DFT results

[revPBE+D3] NaAsSe2 (Pbca) (remark: it relaxed far from the starting structure): cell volume per atom = 23.6 Å³/atom; vs experiment: volume 26.13 Å³/atom (diffraction)
[HSE06+D3] La3S4 (I-43d): C33 = 141 GPa, C44 = 38.1 GPa, C66 = 38.1 GPa
[vdW-DF3-opt2] hexagonal iron germanide (remark: in its own antiferromagnetic order): net magnetization = 0.00 μB/atom; vs experiment: FeGe (B20, P213): saturation moment per atom 0.5 μB (bulk, field-saturated helimagnet)
[PBE+D3] Na2O (Fm-3m): cell volume per atom = 13.8 Å³/atom; vs experiment: volume 14.25 Å³/atom (diffraction)
[vdW-DF3-opt2] MnGeO3 (Pbca): m_spin(Mn) = 4.01 Bohr magnetons; vs experiment: ordered moment 4.37 μB (orthopyroxene (enstatite type), for Mn, 1.1 K, first Mn sublattice, neutron diffraction)
[revTPSS] V (Im-3m): C33 = 284 GPa, C44 = 22.9 GPa, C66 = 22.9 GPa; vs experiment: C44 43.2 GPa (cubic, single crystal, 300 K)
[AM05] cubic potassium zinc fluoride: bulk modulus = 75 GPa; vs experiment: bulk modulus 80 GPa (adiabatic)
[r2SCAN with independent particles and G0W0's gap, at long wavelengths] rock salt lithium fluoride, structure from r2SCAN relaxation: refractive index = 1.34, optical anisotropy Δn = 0.000; vs experiment: refractive index 1.445 (single crystal, at 193.5 nm)